DFT results

According to DFT (r2SCAN), AlB2N2P [#119] (+3% [001] uniaxial strain) has an average volume per atom of 9.5 Å3/atom.

At the r2SCAN+D3(BJ)-ATM level, PoCl [#12] shows an average volume per atom of 31.2 Å3/atom.

According to DFT (LDA), ordered Al0.25In0.25Ga0.5OF [#38] has an average volume per atom of 11.7 Å3/atom.

At the hybrid DFT (HSE06) level, AlCdInSc [#47] shows an average volume per atom of 20.4 Å3/atom.

At the r2SCAN+D3(BJ)-ATM level, ordered ScOI0.25Br0.75 [#8] shows an average volume per atom of 20.7 Å3/atom.

At the PET-OMat-S (machine-learned potential) level, ordered Zr1.5Ti0.5BiAs [#156] shows an average volume per atom of 22.6 Å3/atom.

At the DFT (r2SCAN) level, AlSiCN [P3m1] (at 2 GPa) shows an average volume per atom of 10.3 Å3/atom.

According to DFT (PBEsol), LiGaC [F-43m] has an average volume per atom of 10.0 Å3/atom.

According to PET-OMat-S+D3(BJ) (machine-learned potential), GaNaSe2 [#122] has an average volume per atom of 25.7 Å3/atom.

At the SevenNet-0 (machine-learned potential) level, Ca3GeO [#74] shows an average volume per atom of 21.4 Å3/atom. When Ca3GeO (Pm-3m) is measured, the volume is 21.14 Å³/atom (diffraction).

At the PET-OMAD-S (machine-learned potential) level, ordered KAgSe0.5Te0.5 [#187] shows an average volume per atom of 28.9 Å3/atom.

At the vdW-DF3-opt1 level, RbBrF2 [#166] shows an average volume per atom of 26.2 Å3/atom.